DFT results

rock salt YSb was studied in HSE06, corrected for spin-orbit coupling, where its enthalpy of formation equals -1.4 eV/atom. Measurements on it find a formation enthalpy of -50 kcal/mol (NaCl type). Within optB86b-vdW, perovskite RbCoF3 is found to have an enthalpy of formation of -2.3 eV/atom. intermetallic CaMg2Bi2 (P-3m1) was studied in SCAN, where its enthalpy of formation equals -0.6 eV/atom. Within HSEsol, pyrite-type OsSe2 is found to have an enthalpy of formation of -0.4 eV/atom. Experiment gives it a formation enthalpy of -120.1 kJ/mol (cubic, 298 K). manganese zinc arsenide (Mn2ZnAs2) (P-3m1) was studied in LDA (remark: it relaxed far from the starting structure), where its enthalpy of formation equals 0.2 eV/atom. Within revPBE, intermetallic Co2FeGa (Fm-3m) is found to have an enthalpy of formation of -0.2 eV/atom. Experimentally, it has a formation enthalpy of -103 kJ/mol (give or take 0.027, at 298 K, by direct synthesis calorimetry). C14 TiCr2 was studied in rVV10, where its enthalpy of formation equals -0.1 eV/atom. chalcopyrite AgGaSe2 was studied in r²SCAN, where its enthalpy of formation equals -0.5 eV/atom. When AgGaSe2 (I-42d) is measured, the formation enthalpy is -239.4 kJ/mol (298 K, EMF). Within r2SCAN+D3, 1T-VSe2 is found to have an enthalpy of formation of -0.8 eV/atom. AlB2-type HfB2 (P6/mmm) was studied in optB88-vdW, where its enthalpy of formation equals -1.0 eV/atom. Experimentally, HfB2 (P6/mmm) has a formation enthalpy of -336.1 kJ/mol, or -1.161 eV/atom. scheelite-type SrWO4 was studied in rVV10, where its enthalpy of formation equals -2.9 eV/atom. In experiments on it, the formation enthalpy is -1635 kJ/mol (298 K). Within GGA-PBE, cubic pyrochlore AgSbO3 is found to have an enthalpy of formation of -0.9 eV/atom.